Task: estimate the PBEsol result for monoclinic Cu$_{2}$GeS$_{3}$ (remark: doubtful: the gap is so narrow that the bands may be crossed or inverted).
Answer: calculated band-gap energy 0.1 eV
In the lab, it shows a band gap of 1.65 eV (powder, 295 K, quantum-efficiency edge).

Q: What does r²SCAN+D3(BJ)-ATM give for Na7BiO6 in R3?
A: The calculated band-gap energy is 1.9 eV.

Q: What does GLLB-SC give for Cl4 Zr1 in I-42m (pressurized to 2 GPa)?
A: The calculated band-gap energy is 6.8 eV.

Q: What does HSE06 give for Cu1 S2 Sc1 in R-3m?
A: The calculated band-gap energy is 2.3 eV.
Experiment gives Cu1 S2 Sc1 (P3m1) a band gap of 2.05 eV (powder, diffuse reflection spectroscopy).

Task: estimate the HSE06 result for TiNbVW in F-43m (+1.5% biaxial strain in the (001) plane, other dimensions held).
Answer: calculated band-gap energy 0.0 eV

Task: estimate the r2SCAN result for rock-salt ScS in Fm-3m (+1.2% [110] uniaxial strain).
Answer: calculated band-gap energy 0.0 eV
When unstrained ScS (Fm-3m) is measured, the band gap is 0 eV (metallic, no gap).

Q: What does HSE06 give for TaAgPtZn in I-4m2 (on the lattice of TaRhPtZn)?
A: The calculated band-gap energy is 0.0 eV.

Task: estimate the rev-vdW-DF2 result for ZnSiN2 in R3m (-1.5% biaxial strain in the (10-10) plane).
Answer: calculated band-gap energy 0.7 eV

Q: What does vdW-DF3-opt1 give for Al5 As1 N2 P2 in R3m?
A: The calculated band-gap energy is 0.0 eV.

Q: What does optPBE-vdW give for As1 Ba1 K1 in P6$_{3}$/mmc?
A: The calculated band-gap energy is 0.6 eV.

Q: What does CAM-B3LYP+SOC give for Hg2SnGeP4 in I-4?
A: The calculated band-gap energy is 2.9 eV.

Task: estimate the HSE06 result for InAlO3 in R3c.
Answer: calculated band-gap energy 4.1 eV

Q: What does rev-vdW-DF2 give for Se2 W1 in R3m (keeping the WS$_{2}$ lattice)?
A: The calculated band-gap energy is 0.7 eV.
In the lab, unstrained Se2 W1 (layer-type, P63/mmc) shows a band gap of 1.2 eV.

Task: estimate the r2SCAN result for HgZnSTe in R3m.
Answer: calculated band-gap energy 0.0 eV

Task: estimate the HISS result for P1 S1 Ti1 in P4/nmm.
Answer: calculated band-gap energy 0.0 eV

Q: What does HSE06 give for ordered Sn$_{0.5}$Ge$_{1.5}$O$_{3}$ in R3?
A: The calculated band-gap energy is 3.9 eV.

Q: What does HSE03 give for Cu1 Ni1 in P-6m2?
A: The calculated band-gap energy is 0.0 eV.

Q: What does BLYP give for HfTiZn4Al2 in P-6m2?
A: The calculated band-gap energy is 0.0 eV.

Task: estimate the HISS result for Cr1 V1 Zr2 in R-3m (keeping the Zr$_{2}$VMo lattice).
Answer: calculated band-gap energy 0.0 eV

Q: What does r2SCAN give for CdRh2Sn in Fm-3m?
A: The calculated band-gap energy is 0.0 eV.

Q: What does PBEsol give for H1 K1 Te1 in P2$_{1}$/m?
A: The calculated band-gap energy is 2.4 eV.

Q: What does HISS+SOC give for Al2 Pd1 Pt1 Zr2 in P-6m2 (keeping the Zr$_{2}$PtPdGa$_{2}$ lattice)?
A: The calculated band-gap energy is 0.0 eV.

Task: estimate the EV93 result for O5 Sb2 Si1 in Cmc2$_{1}$.
Answer: calculated band-gap energy 3.0 eV

Task: estimate the HSE12s result for Sb3Ga2N4As in R3m.
Answer: calculated band-gap energy 0.0 eV

Task: estimate the BEEF-vdW result for D022 NbAl$_{3}$.
Answer: calculated band-gap energy 0.0 eV
Measurements on NbAl3 (tI8 (Al3Ti type), I4/mmm) find a band gap of 0 eV (a metal, no gap).

Q: What does PBEsol+DMFT give for γ-MoC (biaxial ε$_{∥}$ = -2%, (0001) plane)?
A: The calculated band-gap energy is 0.0 eV.
When unstrained MoC (phase not stated) is measured, the band gap is 0 eV (a metal, no gap).

Task: estimate the B3LYP result for rutile GeO2 in P42/mnm (+1% uniaxial strain along [110]).
Answer: calculated band-gap energy 3.9 eV
In the lab, unstrained GeO2 (rutile, P42/mnm) shows a band gap of 4.68 eV (10 K, optical absorption).

Task: estimate the HSE06 result for Bi1 I6 Li2 Na1 in R3 ((0001) in-plane biaxial strain of +3%, no out-of-plane cell relaxation).
Answer: calculated band-gap energy 3.5 eV

Task: estimate the HSE06 result for Ba1 Hf1 O5 Si1 in C2/c.
Answer: calculated band-gap energy 6.0 eV

Q: What does r²SCAN+D4 give for Bi2 Se1 Te2 in C2/m?
A: The calculated band-gap energy is 0.6 eV.
Experimentally, Bi2 Se1 Te2 (R-3m) has a band gap of 0.3 eV (n-type).

Q: What does HSE06+D3 give for Br1 H1 I1 Y1 in P6$_{3}$mc (uniaxial ε_[0001] = +2%, ε$_{⊥}$ = 0)?
A: The calculated band-gap energy is 4.1 eV.

Task: estimate the M08-SO result for K2Li2ThO4 in C2/m (-2.25% biaxial strain in the (001) plane, other dimensions held).
Answer: calculated band-gap energy 6.8 eV